Simulation summary

We ran spin-polarised PBE on Fe Σ3(111) GB + Sn + Ti and found that its segregation energy is -0.871 eV per solute, its segregation energy of the least bound solute is -0.518 eV and its boundary expansion is 1.44 Å.
We ran r2SCAN on cubic BaPt₂ (Fd3̄m) and found that its formation energy is -0.87 eV/atom.
We ran PBE on the (11-21) surface of BaCa4Sb3 (P-31m) and found that its work function is 2.50 eV.
When orthorhombic PrOS (Cmce) is calculated with HSE06 (remark: 4f levels left out), the calculated band gap is 2.40 eV.
Measurements on TlNi2Se2 (I4/mmm) find a volume of 20.04 Å³/atom (diffraction). We ran PBE on tetragonal TlNi₂Se₂ (I4/mmm) and found that its volume is 20.6 Å³/atom.
When cubic Ba₂MgTeO₆ (Fm3̄m) is calculated with r²SCAN, with faces that PET-OMat relaxed and DFT didn't, the formation energy of a 5 nm particle, from slabs that a learned potential alone relaxed is -2.418 eV per atom.
We ran DD-r²SCANH with spin-orbit coupling on delafossite CuGaO2 (R-3m) and found that its excess of the least direct gap over the band gap by DD-r2SCANH is 1.30 eV.
We ran r2SCAN on trigonal Ni₃Pd₂Sb₆ (P3̄m1) and found that its magnetic moment is 0.00 μB/atom.
When the (211) facet of tetragonal Cs₂GeI₄ (I4/mmm) is calculated with optB86b-vdW, the surface energy is 0.22 J/m2.
We ran PBEsol (on a learned potential's structures, which DFT didn't relax again where its forces were small, with any size correction from that potential's own relaxations) on rhombohedral praseodymium gallate (PrGaO₃) (R3̄c) (ion: O, by: vacancy, directions: 3) and found that its migration barrier for O by vacancies in all three directions is 0.43 eV.
We ran r2SCAN on monoclinic Pr₂FeCoSi₆ (Cm) (remark: 4f moments left out) and found that its magnetic moment is 0.00 μB/atom.
When LiClO3 (phase not stated) is measured, the formation enthalpy is -88.2 kcal/mol (298 K). When rhombohedral lithium chlorate (LiClO₃) (R3̄) is calculated with rev-vdW-DF2, the formation energy is -0.75 eV/atom.